Simulation summary

rock-salt zirconium nitride / PBE0 / bulk modulus 276 GPa; vs measured: bulk modulus 249 GPa (cubic rocksalt)
sulvanite Cu3VS4 (space group P-43m) / rev-vdW-DF2 (remark: without LO-TO splitting) / ω_max(Γ) 435 cm⁻¹
paraelectric antimony sulfoiodide, structure relaxed with r2SCAN+rVV10 / HSE06 with spin-orbit coupling / computed VBM–CBM gap 2.0 eV; vs measured: band gap 1.89 eV (paraelectric orthorhombic Pnma, single crystal, 300 K, optical absorption spectroscopy)
orthorhombic perovskite strontium hafnate (space group Pnma) / optB86b-vdW / length of lattice vector a 5.804 Å / b lattice parameter 8.170 Å / unit-cell parameter c 5.770 Å; vs measured: a = 4.069 Å (perovskite, on the paper's own axes)
marcasite-type FeSe2 (space group Pnnm) / vdW-DF2 / average volume per atom 19 Å³ per atom; vs measured: volume 16.52 Å³/atom (198 K, diffraction)
wolframite indium tantalate, single point on the r2SCAN geometry / CAM-B3LYP / computed VBM–CBM gap 8.5 eV
Na₂O₁₁Ta₄ (space group R3̄c) / revTPSS / formation energy -2.7 eV/atom
Li2ZrF6 (space group P-31m) / rev-vdW-DF2 / average volume per atom 11 Å³ per atom; vs measured: volume 11.09 Å³/atom (diffraction)
CrO₂Pd (space group R3̄m) / B3LYP / average volume per atom 12 Å³ per atom
Heusler Pd2TiSn (space group Fm-3m) / PBEsol / average volume per atom 16 Å³ per atom
L12 FePt₃ (space group Pm3̄m) / RPBE / length of lattice vector a 3.931 Å; vs measured: a = 3.88 Å (L1_2)
CASN (space group Cc) / rev-vdW-DF2 / formation energy -1.5 eV/atom
B2 AlSc (space group Pm3̄m) / rev-vdW-DF2 / length of lattice vector a 3.361 Å; vs measured: a = 3.388 Å
1T-germanium diiodide / r2SCAN0 / length of lattice vector a 4.259 Å / unit-cell parameter c 7.152 Å; vs measured: a = 4.249 Å (CdI2 type)
ZnAl2O4 spinel (space group Fd-3m) / BEEF-vdW / single-crystal elastic constant C33 273 GPa / single-crystal elastic constant C44 139 GPa / single-crystal elastic constant C66 139 GPa; vs measured: C44 139 GPa (spinel, single crystal, 298 K, Brillouin scattering)
Lu₅Sn₃ (space group P6₃/mcm) / r2SCAN+D3 / formation energy -0.8 eV/atom
AuNb₃ (space group Pm3̄n) / LDA / formation energy -0.1 eV/atom
half-Heusler zirconium nickel tin (space group F4̄3m) / OFR2 / formation energy -0.8 eV/atom
monoclinic gallium(III) sulfide (space group Cc) / r2SCAN+D3 / highest phonon frequency as q → 0 including the nonanalytic term 436 cm⁻¹; vs measured: Ga2S3 (γ, F-43m): zone-centre LO phonon 10.8 THz (298 K, infrared reflectivity)
chromium(III) sulfate (space group R3̄) / HSEsol / average volume per atom 12 Å³ per atom; vs measured: volume 12.30 Å³/atom (diffraction)
Pb5S2I6 (space group C2/m) / PBEsol / formation energy -0.6 eV/atom
geikielite (magnesium titanate) / PBEsol / computed VBM–CBM gap 3.6 eV; vs measured: band gap 3.7 eV (geikielite)
eskolaite (chromia) / r2SCAN+rVV10 (remark: in its own antiferromagnetic order) / magnetization M 0.0 μB per atom
cubic europium(II) fluoride / RPBE / length of lattice vector a 5.996 Å; vs measured: a = 5.836 Å (fluorite)
LaCuOTe (space group P4/nmm) / r2SCANh / formation energy -2.2 eV/atom
EuGa₂Se₄ (space group Fddd), structure relaxed with r2SCAN+rVV10 / HSE06 / computed E_g (direct) 2.11 eV
C14 CaMg₂ / r2SCANh / length of lattice vector a 6.200 Å / unit-cell parameter c 10.228 Å; vs measured: a = 6.23, c = 10.12 Å (C14)
tetragonal Ge₃Ru₂ / r2SCAN / formation energy -0.3 eV/atom
stannite-type CZTSe / HSE06+D3 / length of lattice vector a 5.623 Å / unit-cell parameter c 11.315 Å; vs measured: a = 5.696, c = 11.385 Å
Cr₅Se₈Tl (space group C2/m) / PBE (remark: in its own antiferromagnetic order) / magnetization M 0.0 μB per atom
beryllium aluminate (space group Pnma) / r2SCANh / bulk modulus 242 GPa; vs measured: bulk modulus 240 GPa (single crystal, aggregate average of measured single-crystal elastic constants)
alpha-dibismuth trimolybdenum dodecaoxide / SCAN / average volume per atom 14 Å³ per atom; vs measured: volume 13.99 Å³/atom (diffraction)